AM05 predicts that Li$_{2}$Au$_{2}$La (space group I4/mmm) has a cell volume per atom of 20.5 A^3/atom. DFT-PBEsol predicts that ZnSnMg$_{2}$O$_{4}$ (space group P2/m) (at 16 GPa) has a cell volume per atom of 10.3 A^3/atom. mBEEF gives SnCo$_{2}$Mg (space group P4/mmm) a cell volume per atom of 13.7 A^3/atom. DFT-HSE06 predicts that HfCaNa$_{2}$Te$_{4}$ (space group P2/m) ((010)-plane biaxial strain: -1%) has a cell volume per atom of 30.2 A^3/atom. PET-OMat-S (machine-learned potential) gives KNaCdSnS4 (space group I-4) (I-4 order with 100% unlike pairs) a cell volume per atom of 28.1 A^3/atom. Measurements on C10H4N2S2 (P21/c) find a volume of 12.86 Å³/atom (293 K, diffraction). PET-OMat-S+D3(BJ) (machine-learned potential) predicts that C$_{10}$H$_{4}$N$_{2}$S$_{2}$ (space group P2$_{1}$/c) has a cell volume per atom of 12.1 A^3/atom. HSE12 gives Ag$_{2}$W$_{2}$NbMo$_{3}$ (space group Pmm2) (at 3 GPa) (remark: doubtful: it relaxed to a cell whose proportions differ from the given one's by over 8%) a cell volume per atom of 16.3 A^3/atom. DFT-r2SCAN predicts that HgPb$_{6}$STe$_{6}$ (space group R3m) has a cell volume per atom of 32.6 A^3/atom. EAM (force field) predicts that Co$_{5}$W (space group Cmmm) ((001)-plane biaxial strain: +2.4%) (remark: doubtful: it relaxed to a cell whose proportions differ from the given one's by over 8%) has a cell volume per atom of 12.0 A^3/atom. SOGGA11 gives U2NiZnSn2 (space group P-6m2) (remark: doubtful) a cell volume per atom of 20.1 A^3/atom. In the lab, unstrained BN (P63/mmc) shows a volume of 9.04 Å³/atom (diffraction). rev-vdW-DF2 predicts that h-BN (space group P6$_{3}$/mmc) (uniaxial strain ∥ [1$\bar{1}$00]: -2.4%) has a cell volume per atom of 8.7 A^3/atom. DFT-PBEsol predicts that Pt10NiPd (space group C2/m) has a cell volume per atom of 14.8 A^3/atom. DFT-r2SCAN predicts that Zn$_{3}$Pb$_{3}$S$_{2}$Te$_{4}$ (space group P4mm) has a cell volume per atom of 28.5 A^3/atom. revTPSS predicts that Pb2AlNbO6 (space group Fm-3m) has a cell volume per atom of 12.1 A^3/atom. PET-OMat-S+D3(BJ) (machine-learned potential) predicts that Sn$_{2}$ZrS$_{6}$ (space group P$\bar{3}$1m) (P$\bar{3}$1m chemical order, 67% hetero-pairs) has a cell volume per atom of 22.5 A^3/atom. PET-OMat-S (machine-learned potential) gives Pd$_{2}$Cr (space group P2$_{1}$/m) a cell volume per atom of 15.0 A^3/atom. BEEF-vdW predicts that Sn$_{6}$Ru$_{5}$Fe (space group C2/m) has a cell volume per atom of 20.1 A^3/atom. DFT-PBEsol gives Ga$_{2}$PtLa (space group Cmcm) a cell volume per atom of 20.7 A^3/atom. DFT-PBEsol predicts that Sr$_{4}$PBiS (space group I4mm) (at 2 GPa) has a cell volume per atom of 32.5 A^3/atom. DFT-PBEsol gives PdMgO$_{3}$ (space group P6$_{3}$/mmc) a cell volume per atom of 15.7 A^3/atom. DFT (LDA) gives GaB$_{2}$NP$_{2}$ (space group P3m1) a cell volume per atom of 11.6 A^3/atom. GAM predicts that Y2CoIn8 (space group P4/mmm) has a cell volume per atom of 23.9 A^3/atom. DFT-r2SCAN gives YMnGe2 (space group Cmcm) (remark: not the ground state; doubtful) a cell volume per atom of 19.7 A^3/atom. DFT-PBEsol gives Pd10CdGaAs2 (space group Pmmm) (-0.5% biaxial strain in the (100) plane) a cell volume per atom of 15.4 A^3/atom. SevenNet-0 (machine-learned potential) gives MgHfSi2O7 (space group C2) a cell volume per atom of 11.8 A^3/atom. DFT-PBEsol predicts that ErOH (space group F$\bar{4}$3m) has a cell volume per atom of 11.6 A^3/atom. PET-OMat-S (machine-learned potential) predicts that Fe$_{3}$CrV$_{4}$ (space group P4/mmm) has a cell volume per atom of 12.0 A^3/atom. BEEF-vdW predicts that SnAs4Se7 (space group P-3m1) has a cell volume per atom of 25.7 A^3/atom. MACE-MPA-0 (machine-learned potential) gives MgZrIrCo (space group P4/nmm) a cell volume per atom of 16.2 A^3/atom. MS1 predicts that SnPb$_{3}$Se$_{2}$Te$_{2}$ (space group P4/mmm) (uniaxial strain ∥ [110]: +1.5%) has a cell volume per atom of 31.6 A^3/atom. MACE-MPA-0 (machine-learned potential) gives ScInGe$_{2}$O$_{7}$ (space group C2) (C2 chemical order, 33% hetero-pairs) a cell volume per atom of 13.1 A^3/atom. DFT-HSE06 predicts that GaCdAgTe$_{2}$Se (space group Cc) ((100)-plane biaxial strain: -3%) has a cell volume per atom of 29.2 A^3/atom.